According to PBE+D3(BJ), BrHg₂P (space group R-3m) has a formation energy per atom of -0.05 eV atom⁻¹.
At the PET-OMat-S (machine-learned potential) level, GePt₄Si₃ (space group Cm) shows a formation energy per atom of -0.61 eV atom⁻¹.
At the PET-OMat-S (machine-learned potential) level, NbWCrSi6 (space group I4mm) shows a formation energy per atom of -0.36 eV atom⁻¹.
At the PBE+U level, BaMn₃O₁₂Sn₄ (space group Im-3) shows a formation energy per atom of -2.17 eV atom⁻¹.
At the DFT-LDA level, Mg4SSe3 (space group P3m1) (remark: doubtful: it includes the strain energy of another functional's geometry) shows a formation energy per atom of -1.30 eV atom⁻¹.
At the MACE-MPA-0 (machine-learned potential) level, Al4WC5 (space group R-3m) shows a formation energy per atom of 0.29 eV atom⁻¹.
According to BLYP, B2 CuTi (input structure in space group P4/mmm) (remark: doubtful: it includes the strain energy of another functional's geometry) has a formation energy per atom of -0.03 eV atom⁻¹. When CuTi (P4/nmm) is measured, the formation enthalpy is -19.2 kJ/mol (powder, high-temperature calorimetry).
According to SevenNet-0 (machine-learned potential), CdMg₂Te₄Zn (space group P3m1) (P3m1-type order, 30% pairs of dissimilar atoms) has a formation energy per atom of -0.69 eV atom⁻¹.
At the DFT (PBE) level, CdInPbPt (space group F-43m) shows a formation energy per atom of 0.06 eV atom⁻¹.
At the DFT (PBE) level, HfSi₄V₂Zr (space group Pm) shows a formation energy per atom of -0.61 eV atom⁻¹.
At the DFT-LDA level, GaHSnSr (space group P3m1) shows a formation energy per atom of -0.56 eV atom⁻¹.
At the DFT (PBEsol) level, B₂C₂CuIn (space group P-3m1) shows a formation energy per atom of 0.32 eV atom⁻¹.
At the r2SCAN meta-GGA level, C₃Hf₂Ti (space group I4/mmm) (remark: doubtful: it includes the strain energy of another functional's geometry) shows a formation energy per atom of -1.08 eV atom⁻¹.
According to DFT (PBE), Mn₄Si₅Zr₂ (space group Ibam) has a formation energy per atom of -0.59 eV atom⁻¹.
According to SevenNet-l3i5 (machine-learned potential), Eu₃STe₂ (space group P-3m1) has a formation energy per atom of -1.81 eV atom⁻¹.
According to DFT (PBEsol), CSi₂ (space group Cm) has a formation energy per atom of 0.25 eV atom⁻¹.